First-principles data

In the lab, Al2SiO5 (P-1) shows a volume of 9.17 Å³/atom (298 K, diffraction). We ran PET-OMAD-S (machine-learned potential) on kyanite (Al2SiO5) and found that its cell volume per atom is 9.3 Å³/atom. We ran MACE-MPA-0 (machine-learned potential) on ordered Sn0.25Si0.75 (space group No. 156) and found that its cell volume per atom is 24.0 Å³/atom. When LuMn6Al6 (space group No. 71) is calculated with DFT (PBE), the cell volume per atom is 14.3 Å³/atom. We ran MACE-MPA-0 (machine-learned potential) on CrMnPGe (space group No. 8) (uniaxial strain ∥ [100]: -1%) (remark: doubtful: it relaxed to a cell whose proportions differ from the given one's by over 8%) and found that its cell volume per atom is 12.9 Å³/atom. We ran DFT (PBEsol) on Y2Ti2O3S3 (space group No. 115) and found that its cell volume per atom is 16.6 Å³/atom. When WRu (space group No. 123) is calculated with r2SCAN meta-GGA, the cell volume per atom is 14.7 Å³/atom. We ran DFT-LDA on ordered Sn0.125Si0.375Ge0.5 (space group No. 160) and found that its cell volume per atom is 22.9 Å³/atom. As measured, unstrained GaN (P63mc) has a volume of 11.52 Å³/atom (diffraction). When zinc-blende GaN (space group F-43m) (+2.4% uniaxial strain along [001]) is calculated with PET-OMAD-S (machine-learned potential), the cell volume per atom is 11.5 Å³/atom. Measurements on Ag (P63/mmc) find a volume of 17.81 Å³/atom (diffraction). We ran DFT (PBEsol) on hexagonal close-packed silver and found that its cell volume per atom is 16.7 Å³/atom. Measurements on HfRh3 (Pm-3m) find a volume of 14.96 Å³/atom (diffraction). When HfRh3 (space group Pm-3m) is calculated with SCAN, the cell volume per atom is 14.9 Å³/atom. When Au2Al2Se3Te (space group C2) is calculated with PET-MAD-S 1.6+D3(BJ) (machine-learned potential), the cell volume per atom is 24.9 Å³/atom. Experiment gives unstrained SrTiO3 (Pm-3m) a volume of 11.91 Å³/atom (diffraction). We ran rigid-ion Morse (force field) on tausonite (strontium titanate) (-1% isotropic strain within the (111) plane) and found that its cell volume per atom is 11.9 Å³/atom.